First-principles data

Compound  Symmetry  Case  Theory  Remark  Result  expt.
Al2InAs2Sb  Imm2, #44  uniaxial [010] strain of +1.6%, laterally clamped  HSE06  -  calculated energy gap 1.29 eV  -
Al2GaAs3  P3m1, #156  -  PBEsol0  -  calculated energy gap 2.26 eV  -
Zn3HgS3Se  Pm  -  PBE  -  me* 0.12 m0  -
hcp Ag  P63/mmc, #194  ε_biax = -1.5% in the (0001) plane  GFN1-xTB (tight binding)  -  lowest optical-branch frequency at the BZ center (negative for an imaginary mode) 59.02 cm⁻¹  -
PbCdSSe  R3m, #160  ε_biax = +0.8% in the (0001) plane  PBEsol  -  mean atomic volume 23.9 Å3/atom  -
body-centered cubic Nb  -  ε_biax = -1% in the (001) plane  PBEsol  -  DOS within ~0.2 eV of EF 1.472 states/eV per atom; average vF 5.742 10⁵ m/s; E_strain 2.721 meV atom⁻¹; average in-plane normal stress (+ tensile, − compressive) -2.435 GPa  -
TaAlBa2O6  Fm-3m, #225  -  r²SCAN  doubtful: it includes the strain energy of another functional's geometry  ΔEf -3.30 eV per atom  -
rock-salt MgO  -  -  r2SCAN+D3(BJ)  -  mean atomic volume 9.1 Å3/atom  volume = 9.28 Å³/atom (77 K, diffraction)
ZrGe2SiO8  C2/m, #12  -  PBEsol  -  ΔEf -2.39 eV per atom  -
Bi2Te3  R-3m  -1.5% biaxial strain in the (0001) plane  GFN1-xTB (tight binding)  -  mean atomic volume 30.0 Å3/atom  unstrained Bi2Te3 (R-3m): volume = 33.95 Å³/atom (diffraction)
rock-salt BiLu  -  -0.8% strain applied along the [111] axis  PBEsol  -  mean atomic volume 28.7 Å3/atom  -
ReSnS3Se  P3m1, #156  -  rVV10  -  net magnetic moment μ 0.15 μB/atom  -